{"compound": "(1 1 0) MgFe4Rh5 surface", "space_group": "#123", "system": "t_film = 4.2 Å", "method": "DFT (r2SCAN)", "density of states within about 0.2 eV of the Fermi level [states/eV per atom]": 0.504, "spin polarisation near the Fermi level [%]": -47.54, "largest spin moment on one atom [μB]": 3.474}
{"compound": "Sr2GeO4", "space_group": "I4/mmm", "method": "rigid-ion Morse (force field)", "volume [Å³ per atom]": 13.1}
{"compound": "KNaLi2S2", "space_group": "#99", "system": "Ba_K, site fraction 1/4", "method": "AM05", "remark": "doubtful: it includes the strain energy of another functional's geometry", "substitution energy [eV]": 0.32}
{"compound": "CaPb2Br6", "space_group": "C2/m", "system": "sheet, 1 layer", "method": "GLLB-SC", "calculated band gap [eV]": 5.38}
{"compound": "Ca2Pt3PdZn4", "space_group": "#115", "system": "Au_Zn (site 2 of 3), site fraction 1/16", "method": "DFT (PBEsol)", "density of states within about 0.4 eV of the Fermi level [states/eV per atom]": 0.314}
{"compound": "CoNiCu2", "space_group": "R3m", "method": "PET-OMat-S (machine-learned potential)", "elastic constant C44 [GPa]": 55.92, "Poisson's ratio (Hill average)": 0.321, "longitudinal speed of sound in a polycrystal [km/s]": 5.361, "transverse speed of sound in a polycrystal [km/s]": 2.752, "elastic Debye temperature [K]": 409.2}
{"compound": "Sr2SH2", "space_group": "P-3m1", "method": "r²SCAN-L", "volume [Å³ per atom]": 20.9}
{"compound": "(11-20) Ca3Mg4Y2 surface", "space_group": "#164", "system": "t_film = 11.0 Å", "method": "MS-B86bl", "density of states within about 0.2 eV of the Fermi level [states/eV per atom]": 1.132}
{"compound": "(11-20) LiRaFeF6 surface", "space_group": "#149", "system": "t_film = 10.6 Å", "method": "r²SCAN+rVV10", "largest spin moment on one atom [μB]": 4.167}
{"compound": "Sb4S2SeTe3", "space_group": "#8", "system": "2D form, 3 layers thick", "method": "PET-OMAD-S+D3(BJ) (machine-learned potential)", "cleavage energy [J/m²]": 0.79}
{"compound": "H2HgNBr", "space_group": "Pmma", "method": "DFT-LDA", "electron effective mass [electron masses]": 0.51}
{"compound": "MgCu5", "space_group": "R32", "system": "(10-10) surface, 6.5 Å film", "method": "r²SCAN+rVV10", "work function [eV]": 3.97}
{"compound": "Mo2RhAl", "space_group": "#123", "method": "DFT (r2SCAN)", "calculated band gap [eV]": 0.00}
{"compound": "WIrO6", "space_group": "Fm-3m", "system": "Nb substituting for W, 1 in 4", "method": "hybrid DFT (HSE06)", "density of states within about 0.4 eV of the Fermi level [states/eV per atom]": 0.347}
{"compound": "HfTiV2O8", "space_group": "#44", "system": "neutral v_O (site 4 of 4), cell size N_atoms = 36", "method": "hybrid DFT (HSE06)", "net spin moment of the cell [μB]": 8, "largest spin moment on one atom [μB]": 1.523}
{"compound": "HgZn2SSe2", "space_group": "Cm", "system": "neutral S vacancy, 36-atom cell, from the pure elements", "method": "vdW-DF", "remark": "doubtful: it includes the strain energy of another functional's geometry", "formation energy [eV]": 2.10}
{"compound": "TaIr5Al4", "space_group": "#123", "system": "neutral Ta_Al (site 1 of 2), 40-atom host supercell, chemical potentials taken from the elemental phases", "method": "DFT (r2SCAN)", "remark": "doubtful", "formation energy [eV]": 1.40}
{"compound": "MgZnSn3O8", "space_group": "#8", "system": "neutral Sn_i, cell size N_atoms = 26", "method": "r²SCAN+rVV10", "calculated widest gap near the Fermi level [eV]": 1.470, "calculated gap between filled and empty levels [eV]": 1.470}
{"compound": "tetradymite-type Sb2SeTe2", "space_group": "R-3m", "system": "Al substituting for Sb, 25% Al", "method": "HISS+SOC", "calculated widest gap near the Fermi level [eV]": 0.532, "calculated gap between filled and empty levels [eV]": 0.532, "experiment": "undoped Sb2SeTe2 (R-3m): band gap 0.34 eV (296 K, optical transmission)"}
{"compound": "W2SSeTe2", "space_group": "#156", "method": "r²SCAN+rVV10", "lattice constant a [Å]": 3.380, "lattice constant c [Å]": 13.56}
{"compound": "thortveitite-type Cd2V2O7", "method": "B3LYP", "calculated band gap [eV]": 4.15}
{"compound": "(11-20) ordered CdS0.8Se0.2 surface", "space_group": "#166", "system": "t_film = 5.8 Å", "method": "DFT (PBEsol)", "surface energy [J/m²]": 0.80}
{"compound": "(1 0 1) Nb4Ru5Zn surface", "space_group": "#123", "system": "t_film = 12.3 Å", "method": "vdW-DF3-opt2", "remark": "doubtful: it includes the strain energy of another functional's geometry", "surface energy [J/m²]": 2.77}
{"compound": "Ti6NO2", "space_group": "#162", "system": "neutral B_i, cell size N_atoms = 27", "method": "hybrid DFT (HSE06)", "density of states within about 0.4 eV of the Fermi level [states/eV per atom]": 0.351}